formula; space group; case; experimental value; method; remark; net spin moment [μB per atom]
UMn2Ge2; I4/mmm; -; net moment = 1.2 μB/atom (roughly, at a low temperature, by pulsed-field magnetisation, on a single crystal); PBEsol+SOC; doubtful: the run may have ended in a false, metastable or unconverged electronic or spin state; 1.03
LaCrC2; Amm2; under 8 GPa; -; DFT-LDA; -; 0.22
Ni3Pt4Cu; P4/mmm; -; -; HSE06 hybrid DFT; -; 0.59
PbCrF6; I4/m; -; -; HSEsol; -; 0.25
VCu5; Cmmm; in the VNi5 lattice; -; N12; -; 0.31
WV2O6; C2; spins ferromagnetic; -; HSE06 hybrid DFT; -; 0.44
MnFeRhGe; F-43m; ε_biax = -2.4% in the (111) plane; -; r2SCAN meta-GGA; -; 1.04
PrFeSiGe; Amm2; -; -; GGA-PBEsol; -; 0.46
FeCo10Ni; Pmm2; at 5 GPa; -; HSE06 hybrid DFT; doubtful: the cell isn't fully relaxed; 1.92
HfFe2; Fd-3m; in the HfMo2 lattice; unstrained HfFe2 (MgCu2 type, Fd-3m): saturation moment per atom = 0.973 μB; HISS; -; 1.37
RuPt4Ni3; I4/mmm; -; -; GGA-PBEsol; -; 0.29
FeRhAu; P4/nmm; -; -; rMS-RPBEl; -; 1.05